DFT results

When Mo3Ti3C5 [Cm, #8] is calculated with LDA, the volume is 10.7 Å³ per atom.
We ran SevenNet-l3i5 (machine-learned potential) on TaBiSr2O6 [P4/mmm, #123] (6 GPa) and found that its volume is 14.9 Å³ per atom.
We ran rigid-ion Morse (force field) on tetragonal perovskite BTO (ε_[001] = -4.5%, uniaxial) (remark: doubtful) and found that its volume is 12.7 Å³ per atom. Measurements on unstrained BaTiO3 (P4mm) find a volume of 12.86 Å³/atom (diffraction).
When cubic boron antimonide is calculated with MACE-MPA-0 (machine-learned potential), the volume is 18.6 Å³ per atom.
We ran PBEsol on Ba2CoWO6 [Fm-3m] (+1.5% biaxial strain in the (001) plane) and found that its volume is 13.1 Å³ per atom. Experimentally, unstrained Ba2CoWO6 (Fm-3m) has a volume of 13.30 Å³/atom (diffraction).
When W2PtNi [Pmmm] (+1.5% biaxial strain in the (001) plane) is calculated with r2SCAN, the volume is 14.6 Å³ per atom.
When NaCl-type hafnium carbide is calculated with PBE, the volume is 12.5 Å³ per atom.
We ran PBEsol on zirconium nitride (ZrN) [P6_3/mmc, #194] and found that its volume is 11.8 Å³ per atom. Experimentally, ZrN (Fm-3m) has a volume of 11.99 Å³/atom (diffraction).
We ran MACE-MPA-0 (machine-learned potential) on TaZrSi4 [P2, #3] and found that its volume is 15.3 Å³ per atom.
When ZnLiCsF4 [P4/mmm, #123] (4 GPa) is calculated with PBE+D3, the volume is 15.1 Å³ per atom.
When LiZnSb [P4/nmm] (+1% biaxial strain in the (100) plane) is calculated with r2SCAN, the volume is 21.2 Å³ per atom.
We ran GFN1-xTB (tight binding) on Ge7Si [P3m1] and found that its volume is 24.0 Å³ per atom.
When B2 LuMg is calculated with WC, the volume is 24.8 Å³ per atom. Measurements on LuMg (Pm-3m) find a volume of 25.89 Å³/atom (diffraction).
When Mo6Ta [Fmmm, #69] (ε_[010] = +2%, uniaxial) is calculated with PET-MAD-S 1.6 (machine-learned potential), the volume is 16.2 Å³ per atom.
We ran MEAM (force field) on Cu [Fm-3m] (at 2.5 GPa) and found that its volume is 11.6 Å³ per atom. Experiment gives Cu (Fm-3m) at ambient pressure a volume of 11.81 Å³/atom (diffraction).
We ran PBEsol on AgCaGe [P-62m, #189] (biaxially strained by +0.5% in the (0001) plane) and found that its volume is 20.9 Å³ per atom.
We ran SevenNet-0 (machine-learned potential) on AlTb3 [Pm-3m, #221] (ε_[111] = -1%, uniaxial) and found that its volume is 27.1 Å³ per atom.
When SnBiBr [P3m1] is calculated with r²SCAN+D3(BJ), the volume is 33.9 Å³ per atom.
We ran PBE+D3(BJ) on MoWP2Cl2 [P-6m2, #187] and found that its volume is 16.8 Å³ per atom.
When Hf2CN [Cm, #8] is calculated with PBE, the volume is 12.2 Å³ per atom.
When Ga2InN3 [R3] (+0.8% uniaxial strain along [0001]) is calculated with r2SCAN, the volume is 12.8 Å³ per atom.
We ran PBE on PbSiGe2 [P3m1, #156] and found that its volume is 27.3 Å³ per atom.
When Ti2SnSrSe6 [P4/mmm, #123] is calculated with MACE-MPA-0 (machine-learned potential), the volume is 24.7 Å³ per atom.
We ran PET-OMat-S (machine-learned potential) on Sn3AlV12 [Pmmm, #47] (10 GPa) and found that its volume is 14.1 Å³ per atom.
When skutterudite Ru4LaP12 (ε_[001] = -1%, uniaxial) is calculated with r2SCAN, the volume is 15.5 Å³ per atom.
We ran PET-OMat-S+D3(BJ) (machine-learned potential) on cubic tricobalt tetroxide (4.5 GPa) and found that its volume is 9.2 Å³ per atom. When Co3O4 (Fd-3m) at ambient pressure is measured, the volume is 9.43 Å³/atom (301 K, diffraction).
When tin dioxide (SnO2) [C2, #5] is calculated with LDA, the volume is 26.5 Å³ per atom. As measured, SnO2 (P42/mnm) has a volume of 11.97 Å³/atom (diffraction).
When CuAl [Pmmn, #59] (biaxially strained by +1.2% in the (010) plane) is calculated with EAM (force field) (remark: doubtful: it relaxed to a cell whose proportions differ from the given one's by over 8%), the volume is 14.6 Å³ per atom. As measured, unstrained CuAl (C2/m) has a volume of 14.03 Å³/atom (diffraction).
We ran r2SCAN on KBiHf2O6 [Pmm2] (-1.5% uniaxial strain along [010]) and found that its volume is 13.9 Å³ per atom.
We ran PET-OMat-S (machine-learned potential) on Rb2GeSe3 [C2/m, #12] (biaxially strained by -1.5% in the (001) plane) and found that its volume is 36.2 Å³ per atom. Experiment gives unstrained Rb2GeSe3 (C2/m) a volume of 33.99 Å³/atom (diffraction).
When PbSrPBr [Pmm2, #25] is calculated with r2SCAN, the volume is 41.9 Å³ per atom.
We ran PET-MAD-S 1.6 (machine-learned potential) on Pd2AuIn [Fm-3m] (at 5 GPa) and found that its volume is 16.2 Å³ per atom.